Simulation summary

| compound | space group | functional | remark | result | experiment |
|---|---|---|---|---|---|
| monoclinic copper niobium oxide CuNbO3 | C2/m, monoclinic | r2SCAN meta-GGA | - | a-axis lattice constant 9.544 Å; lattice constant b 8.549 Å; c 6.745 Å; crystallographic density D_x 4.935 g cm⁻³; mean nearest-neighbour (NN) spacing 1.838 Å; interaxial angle β in the conventional cell 90.48 degrees | a = 9.499, b = 8.439, c = 6.768 Å (powder X-ray diffraction, on the paper's own axes) |
| cubic YbCo2 intermetallic | Fd-3m, cubic | DFT (PBEsol) | doubtful | a-axis lattice constant 7.004 Å; mean nearest-neighbour (NN) spacing 2.619 Å; shortest Yb nearest-neighbour distance 2.904 Å; largest Yb–ligand distance in the first coordination shell 3.033 Å | a = 7.12 Å (MgCu2 type (C15)) |